DFT results

CrFe₄Rh (F-43m) by r2SCAN (remark: doubtful) => νH 0.299, aggregate compressional wave velocity VP 6.040 km s⁻¹, transverse acoustic velocity vT in polycrystalline form 3.233 km s⁻¹, Debye temperature ΘD from the average sound velocity 457.1 K
CoFePdNi (P2/m) by PBEsol => νH 0.292, aggregate compressional wave velocity VP 5.980 km s⁻¹, transverse acoustic velocity vT in polycrystalline form 3.243 km s⁻¹, Debye temperature ΘD from the average sound velocity 472.3 K
C15 HfW2 (Fd-3m), on the lattice of TaW2 by PBEsol => νH 0.328, aggregate compressional wave velocity VP 4.929 km s⁻¹, transverse acoustic velocity vT in polycrystalline form 2.494 km s⁻¹, Debye temperature ΘD from the average sound velocity 323.5 K
TiSiO₄ (F-43m) by PBEsol => νH 0.396, aggregate compressional wave velocity VP 8.952 km s⁻¹, transverse acoustic velocity vT in polycrystalline form 3.710 km s⁻¹, Debye temperature ΘD from the average sound velocity 456.3 K
KBaP (F-43m) by SOGGA => νH 0.300, aggregate compressional wave velocity VP 3.643 km s⁻¹, transverse acoustic velocity vT in polycrystalline form 1.947 km s⁻¹, Debye temperature ΘD from the average sound velocity 197.3 K
TiCu₄Cd (F-43m) by r2SCAN => νH 0.293, aggregate compressional wave velocity VP 5.266 km s⁻¹, transverse acoustic velocity vT in polycrystalline form 2.847 km s⁻¹, Debye temperature ΘD from the average sound velocity 397.0 K
double perovskite Sr₂TiMoO₆ (Fm-3m) by PBEsol => νH 0.272, aggregate compressional wave velocity VP 7.587 km s⁻¹, transverse acoustic velocity vT in polycrystalline form 4.245 km s⁻¹, Debye temperature ΘD from the average sound velocity 613.5 K
InSbTe2 (P4/mmm) by r2SCAN (remark: doubtful) => νH 0.346, aggregate compressional wave velocity VP 3.293 km s⁻¹, transverse acoustic velocity vT in polycrystalline form 1.598 km s⁻¹, Debye temperature ΘD from the average sound velocity 170.4 K
auricupride (AuCu₃) by PBEsol => νH 0.353, aggregate compressional wave velocity VP 4.411 km s⁻¹, transverse acoustic velocity vT in polycrystalline form 2.101 km s⁻¹, Debye temperature ΘD from the average sound velocity 299.4 K [measured: Debye temperature = 284 K]
TaFe₃ (Fm-3m) by PBEsol => νH 0.326, aggregate compressional wave velocity VP 5.575 km s⁻¹, transverse acoustic velocity vT in polycrystalline form 2.833 km s⁻¹, Debye temperature ΘD from the average sound velocity 409.4 K
Al2SSeTe (P1), P1 order with 62% unlike pairs by PBEsol (remark: doubtful: it relaxed to a cell whose proportions differ from the given one's by over 8%) => νH 0.244, aggregate compressional wave velocity VP 3.777 km s⁻¹, transverse acoustic velocity vT in polycrystalline form 2.198 km s⁻¹, Debye temperature ΘD from the average sound velocity 245.4 K
YIn2BiTe4 (P2/m) by PBEsol => νH 0.259, aggregate compressional wave velocity VP 3.039 km s⁻¹, transverse acoustic velocity vT in polycrystalline form 1.733 km s⁻¹, Debye temperature ΘD from the average sound velocity 180.1 K
Rb3NiH6 (Fm-3m) by AM05 => νH 0.259, aggregate compressional wave velocity VP 3.281 km s⁻¹, transverse acoustic velocity vT in polycrystalline form 1.870 km s⁻¹, Debye temperature ΘD from the average sound velocity 243.6 K
Cs₂ThI₆ (Fm-3m) by PBEsol => νH 0.287, aggregate compressional wave velocity VP 1.850 km s⁻¹, transverse acoustic velocity vT in polycrystalline form 1.012 km s⁻¹, Debye temperature ΘD from the average sound velocity 93.30 K
Pb₃Ge₂Sn (I-4m2) by PBEsol (remark: doubtful: two programs disagree under PBEsol) => νH 0.360, transverse acoustic velocity vT in polycrystalline form 1.295 km s⁻¹, Debye temperature ΘD from the average sound velocity 134.6 K
TaMo2 (Fd-3m), on the lattice of TaCr2 by r2SCAN => νH 0.432, aggregate compressional wave velocity VP 6.420 km s⁻¹, transverse acoustic velocity vT in polycrystalline form 2.214 km s⁻¹, Debye temperature ΘD from the average sound velocity 313.5 K
Co₂MnGa (P4/mmm), initial structure: P4/mmm, variant 2 by r2SCAN => νH 0.279, aggregate compressional wave velocity VP 5.880 km s⁻¹, transverse acoustic velocity vT in polycrystalline form 3.255 km s⁻¹, Debye temperature ΘD from the average sound velocity 477.9 K [measured: Co2MnGa (L21 full Heusler, Fm-3m): Debye temperature = 360 K (single crystal, calorimetric, specific heat)]
KBaBi (F-43m) by r2SCAN => νH 0.285, aggregate compressional wave velocity VP 2.670 km s⁻¹, transverse acoustic velocity vT in polycrystalline form 1.463 km s⁻¹, Debye temperature ΘD from the average sound velocity 132.8 K
Rh₇Zn (Fm-3m) by HSE12s => νH 0.277, aggregate compressional wave velocity VP 6.121 km s⁻¹, transverse acoustic velocity vT in polycrystalline form 3.398 km s⁻¹, Debye temperature ΘD from the average sound velocity 474.7 K
RaO (Fm-3m) by GAM => νH 0.277, aggregate compressional wave velocity VP 3.465 km s⁻¹, transverse acoustic velocity vT in polycrystalline form 1.924 km s⁻¹, Debye temperature ΘD from the average sound velocity 218.8 K
CaIn2O4 (Fd-3m) by BEEF-vdW => νH 0.351, aggregate compressional wave velocity VP 5.609 km s⁻¹, transverse acoustic velocity vT in polycrystalline form 2.687 km s⁻¹, Debye temperature ΘD from the average sound velocity 365.1 K
NaCrSe2 (P-3m1) by LDA => νH 0.261, aggregate compressional wave velocity VP 4.558 km s⁻¹, transverse acoustic velocity vT in polycrystalline form 2.592 km s⁻¹, Debye temperature ΘD from the average sound velocity 319.1 K
antifluorite K₂O by HSE06 => νH 0.302, aggregate compressional wave velocity VP 4.573 km s⁻¹, transverse acoustic velocity vT in polycrystalline form 2.435 km s⁻¹, Debye temperature ΘD from the average sound velocity 289.9 K
BaTiSe₃ (Pm-3m) by PBEsol => νH 0.311, aggregate compressional wave velocity VP 4.337 km s⁻¹, transverse acoustic velocity vT in polycrystalline form 2.270 km s⁻¹, Debye temperature ΘD from the average sound velocity 259.2 K
Sc₆In₂N (Fm-3m) by r2SCAN => νH 0.237, aggregate compressional wave velocity VP 5.654 km s⁻¹, transverse acoustic velocity vT in polycrystalline form 3.319 km s⁻¹, Debye temperature ΘD from the average sound velocity 401.2 K
KSbF₆ (Fm-3m) by PBEsol => νH 0.346
CoPt₂Pd (P4/mmm) by PBEsol => νH 0.319, aggregate compressional wave velocity VP 4.807 km s⁻¹, transverse acoustic velocity vT in polycrystalline form 2.476 km s⁻¹, Debye temperature ΘD from the average sound velocity 343.8 K
HfNi₄Li (F-43m) by PBEsol => νH 0.292, aggregate compressional wave velocity VP 5.442 km s⁻¹, transverse acoustic velocity vT in polycrystalline form 2.949 km s⁻¹, Debye temperature ΘD from the average sound velocity 424.1 K
Mg3CuN (Pm-3m) by HSE06 => νH 0.235, aggregate compressional wave velocity VP 6.666 km s⁻¹, transverse acoustic velocity vT in polycrystalline form 3.923 km s⁻¹, Debye temperature ΘD from the average sound velocity 524.1 K
RbRuF6 (R-3m) by PBEsol (remark: doubtful: two programs disagree under PBEsol) => νH 0.299, transverse acoustic velocity vT in polycrystalline form 1.427 km s⁻¹, Debye temperature ΘD from the average sound velocity 186.8 K
cubic perovskite BaBiO₃ by PBEsol => νH 0.280, aggregate compressional wave velocity VP 5.049 km s⁻¹, transverse acoustic velocity vT in polycrystalline form 2.792 km s⁻¹, Debye temperature ΘD from the average sound velocity 363.7 K
Ni₂Pt₇ (Fmmm) by r2SCAN (remark: doubtful) => νH 0.388, aggregate compressional wave velocity VP 4.190 km s⁻¹, transverse acoustic velocity vT in polycrystalline form 1.792 km s⁻¹, Debye temperature ΘD from the average sound velocity 247.7 K